Computed values

Measurements on BN (hexagonal (layered), P63/mmc) find a smallest direct gap of 6.42 eV (film, 300 K, photocurrent excitation spectroscopy).
Task: estimate the PBE0 result for h-BN (space group P63/mmc) (+0.5% uniaxial strain along [1-100]).
Answer: calculated minimum direct band gap 5.540 eV

Q: What does DFT-PBE give for In2B2N3As (space group Pmm2)?
A: The density of states within about 0.2 eV of the Fermi energy is 0.183 states/eV per atom.